Calculated properties

Crystal, Space group, System, Theory, Cell volume per atom [Å3/atom], measured
NaIrGe4, "I4/mcm, tetragonal", nonmagnetic calculation, r²SCAN, 20, -
AcHCl2, P63/mmc, -, rev-vdW-DF2, 24, -
CsTlSe, "F-43m, cubic", -, HSE06, 54, -
CsRu(PO4)2, "C2/m, monoclinic", -, r²SCAN, 16, -
ordered AgIn0.5Al0.5Se2, "I-4, tetragonal", -, r2SCAN+rVV10, 26, -
KIrSn4, "I4/mcm, tetragonal", -, r²SCAN, 29, -
boric oxide, "P6_3/mcm, hexagonal", nonmagnetic calculation, r2SCAN+rVV10, 13, B2O3 (P3121): volume 9.05 Å³/atom (diffraction)
CuCrSnSe4, "Imma, orthorhombic", -, r2SCAN+rVV10, 22, -
Al2SnTe4, I4, -, r2SCAN+rVV10, 32, -
LuScAs2, "P-4m2, tetragonal", -, r²SCAN, 30, -
CaY2H6, "I4/mmm, tetragonal", -, r²SCAN, 12, -
silver tetrafluoroaurate, "P4/mbm, tetragonal", -, r²SCAN, 15, AgAuF4 (I4/mcm): volume 15.12 Å³/atom (diffraction)
YCoAl, Cmcm, -, r²SCAN, 18, -
K2LiVBr6, C2/m, -, r2SCAN+rVV10, 28, -
fergusonite lutetium orthoniobate, "C2/c, monoclinic", -, HSE06, 12, -
RbAuSe3, "C2/c, monoclinic", -, r2SCAN+rVV10, 30, -